Simulation summary

| crystal | symmetry | method | theoretical bandgap energy [eV] | expt. |
|---|---|---|---|---|
| Cs2HgCdCl6 | Fm-3m | hybrid DFT (HSE06) | 1.74 | - |
| CuTaTe2 | P21/m | hybrid DFT (HSE06) | 0.00 | - |
| monoclinic AgAsSe | P2$_{1}$, no. 4 | hybrid DFT (HSE06) | 0.00 | - |
| monoclinic NaBC$_{6}$H$_{3}$F$_{5}$ | P2$_{1}$, no. 4 | hybrid DFT (HSE06) | 4.99 | - |
| orthorhombic CH$_{3}$Cl$_{3}$Sn | Pnma, no. 62 | hybrid DFT (HSE06) | 5.08 | - |
| spinel silver orthomolybdate | - | hybrid DFT (HSE06) | 3.60 | optical gap 3.38 eV (the highest of five samples, the lowest being 3.30 eV, at an unstated temperature, by diffuse reflectance, on a powder) |
| triclinic C$_{4}$H$_{14}$MnN$_{8}$O$_{6}$ | P-1, no. 2 | hybrid DFT (HSE06) | 2.14 | - |
| orthorhombic LaYSe$_{3}$ | Pmmn, no. 59 | r²SCAN+rVV10 | 0.81 | - |
| La2Pd4InAl3 | P-4m2 | DFT (r2SCAN) | 0.00 | - |
| monoclinic Rb$_{8}$Au$_{2}$O$_{3}$ | C2/m, no. 12 | r²SCAN+rVV10 | 0.94 | - |
| monoclinic ZnAu$_{2}$F$_{8}$ | C2/m, no. 12 | hybrid DFT (HSE06) | 3.53 | - |
| monoclinic indium thioiodide | P2$_{1}$/c, no. 14 | hybrid DFT (HSE06) | 2.90 | - |
| rhombohedral RbAmTe$_{2}$ | R-3m, no. 166 | hybrid DFT (HSE06) | 0.36 | - |
| Bi2NpMoO8 | Cmmm | hybrid DFT (HSE06) | 1.51 | - |
| UOICl | R3m | hybrid DFT (HSE06) | 1.95 | - |
| hexagonal RaCoO$_{3}$ | P6$_{3}$/mmc, no. 194 | hybrid DFT (HSE06) | 2.69 | - |
| natisite-type Li$_{2}$TiGeO$_{5}$ | - | hybrid DFT (HSE06) | 5.55 | - |
| Fe4OF7 | Cmc21 | r²SCAN+U | 1.21 | - |
| TlCeNbO5 | C2/c | hybrid DFT (HSE06) | 3.46 | - |
| Cu4NiS4 | I-42m | hybrid DFT (HSE06) | 0.00 | - |
| tetragonal Ce$_{4}$UN$_{5}$ | I4/mmm, no. 139 | hybrid DFT (HSE06) | 0.00 | - |
| triclinic C$_{18}$H$_{20}$Cl$_{6}$N$_{2}$O$_{2}$Pt | P-1, no. 2 | hybrid DFT (HSE06) | 3.35 | - |
| MgPt5Ga | P4/mmm | DFT (r2SCAN) | 0.00 | - |
| hexagonal Hf$_{3}$GeC$_{2}$ | P6$_{3}$/mmc, no. 194 | hybrid DFT (HSE06) | 0.00 | - |